PtRh2Cd (Cmmm)
functional: vdW-DF2
E_f: -0.06 eV atom⁻¹

SrMg2Y (Fm-3m)
functional: DFT (LDA)
remark: without LO-TO splitting
ω_max(Γ): 204 cm⁻¹

Ti2SiC (R3m)
functional: vdW-DF2
E_f: -0.65 eV atom⁻¹

Ag2LaPtGa (I4mm)
functional: PET-MAD-S 1.6 (machine-learned potential)
lowest optical-branch frequency at the BZ center (negative for an imaginary mode): 80.85 cm⁻¹

AlBN2 (Pm), P = 10 GPa
functional: rev-vdW-DF2
cell volume per atom: 7.9 Å³ per atom

alpha-strontium metasilicate (C2/c), ε_biax = +3.6% in the (001) plane, all other strains zero
functional: MACE-MPA-0 (machine-learned potential)
energy difference ΔE with respect to the unstrained lattice: 17.12 meV per atom
average of the two in-plane principal stresses (tension taken as positive): 4.500 GPa

Ti2WC2Si (P-6m2)
functional: DFT-HSE06
E_f: -0.68 eV atom⁻¹

HfSnSe3S (Cm)
functional: HSE06+D3(BJ)
calculated bandgap: 1.20 eV

Ru2PtNi (Cmmm), +2.4% isotropic strain within the (100) plane
functional: AM05
calculated bandgap: 0.00 eV

Nb2Ru (P-3m1)
functional: PET-OMAD-S (machine-learned potential)
bulk modulus K: 212 GPa

CrMnCoSi (F-43m)
functional: DFT-PBEsol
remark: doubtful; without LO-TO splitting
ω_max(Γ): 370 cm⁻¹

Cs2SnI3Br (I4mm)
functional: GAM
conduction-band effective mass: 0.18 m0

vanadium monoselenide (P6_3/mmc)
functional: PBEsol+DMFT
remark: not the ground state
max. long-lived d moment (PM state): 2.949 Bohr magnetons
largest instantaneous d-shell moment m_inst: 3.098 Bohr magnetons

Ti2V2Ru (R-3m)
functional: SCAN+rVV10
cell volume per atom: 14.2 Å³ per atom

Cd2HgZnS4 (P3m1)
functional: AM05
cell volume per atom: 24.1 Å³ per atom

Y3LuB4 (Cm), -1.6% isotropic strain within the (001) plane
functional: MACE-MPA-0 (machine-learned potential)
lowest optical-branch frequency at the BZ center (negative for an imaginary mode): 77.39 cm⁻¹

Cs2PtSSe (Imm2)
functional: GW (G0W0@r2SCAN)
calculated bandgap: 2.49 eV

Pb5C2Ge3 (R3m), at 4 GPa
functional: DFT-r2SCAN
cell volume per atom: 24.9 Å³ per atom

BaAuAs (P-6m2)
functional: DFT-r2SCAN
ρ_calc: 8.208 g/cc
⟨dNN⟩: 2.917 angstrom
cell parameter a: 4.549 angstrom
c: 4.619 angstrom
⟨dNN⟩ (Au site, 3-fold coordination): 2.627 angstrom

Ti3Ta2NbV3Ru3 (Cmm2)
functional: r2SCAN+rVV10
average DOS within approximately ±0.4 eV of the Fermi level: 0.902 states/eV per atom

TaPd2Ni (P4/mmm)
functional: DFT-r2SCAN
cell parameter a: 3.830 angstrom
c: 3.900 angstrom
ρ_calc: 13.13 g/cc
⟨dNN⟩: 2.708 angstrom
shortest center-to-vertex distance in the Ta coordination polyhedron: 2.708 angstrom
longest Ta bond length in the first coordination shell: 2.733 angstrom

GaAl2N3 (Cc)
functional: HISS
calculated Eg (direct): 5.353 eV
experiment: GaAl2N3 (alloy, P63mc): band gap 4.87 eV (film, optical transmittance and reflectance)

LiNbRhTl (F-43m)
functional: mBJ
conduction-band effective mass: 0.31 m0

In4AlAs4Sb (R3m)
functional: DFT-PBEsol
lowest optical-branch frequency at the BZ center (negative for an imaginary mode): 30.12 cm⁻¹

Ru3HgSiGe (I4/mmm)
functional: DFT-PBEsol
E_f: -0.21 eV atom⁻¹

CuAl2-type Ta2Ni
functional: DFT-HSE06
cell volume per atom: 15.4 Å³ per atom
experiment: volume 15.69 Å³/atom (diffraction)

GaBAs2 (P3m1), -1.2% isotropic strain within the (0001) plane
functional: DFT-HSE06
calculated Eg (direct): 1.060 eV

CdSnZn2Te4 (I-4), under uniaxial strain of +1.5% in the [001] direction
functional: vdW-DF2
energy difference ΔE with respect to the unstrained lattice: 0.522 meV per atom
uniaxial stress (tension positive): 0.234 GPa

KGaSi (P6_3/mmc)
functional: BEEF-vdW
conduction-band effective mass: 0.34 m0

MgCu2Se2 (P-3m1)
functional: DFT-PBEsol
bulk modulus K: 78 GPa

Ca4AsP11 (P1), ε_biax = +2% in the (100) plane, all other strains zero
functional: DSH
calculated Eg (direct): 2.122 eV

Na2MgHgF6 (R3), under uniaxial strain of -1% in the [1-100] direction
functional: DFT-r2SCAN
remark: without LO-TO splitting
ω_max(Γ): 461 cm⁻¹